DFT results

Compound  Symmetry  System  experiment  Method  Remark  Computed band-gap energy [eV]
WFe3Si2  P4/mmm  +1.5% uniaxial strain along [100]  -  LDA (VWN)  -  0.0
Mo₃CuAl₂  Pm  on the lattice of Ti3CuAl2  -  r²SCAN  -  0.0
ordered Cd₀.₂₅Zn₀.₇₅S₀.₇₅Se₀.₂₅  R3m  -  -  B3PW91  -  2.6
La₂Fe₂Al₂C  C2/m  +0.8% biaxial strain in the (001) plane  -  HSE  -  0.0
Nb₁₀SnPb  C2/m  -1.5% uniaxial strain along [100]  -  BEEF-vdW  -  0.0
ordered SnS₀.₂Se₀.₆Te₀.₂  R3m  -0.75% uniaxial strain along [0001]  -  HSE  doubtful: the k-points may have missed a band edge, or a crossing of bands  0.3
Mo₂Ag₂Cu  I4mm  at 8 GPa  -  GGA-PBEsol  -  0.0
3R-WS₂  -  -  optical gap = 2.07 eV (3R)  HSE06+D3  -  1.7
chalcopyrite MgGeAs₂  -  -  -  PBEsol+D3(BJ)  -  0.7
NaLa₂TaO₆  P2₁/c  -  -  HSE12s+SOC  -  6.0
Hf₃Ru₂Pt  P4/mmm  -  -  r²SCAN  -  0.0
ordered K₂S₀.₅Se₀.₅  P4/mmm  -  -  WC  -  2.2
AlBNP  P3m1  +1.5% biaxial strain in the (0001) plane, other dimensions held  -  GGA-PBEsol  -  1.2
ordered In₀.₇₅Ga₀.₂₅Se₀.₂₅S₀.₇₅  Pm  -3% biaxial strain in the (001) plane  -  HSE  -  2.4
coloradoite (HgTe)  -  -  band gap = 0 eV (a semimetal, at an unstated temperature)  r²SCAN+D3(BJ)+SOC  -  0.0
TiNb₂CN₂  I4/mmm  -  -  PBEsol+DMFT  -  0.0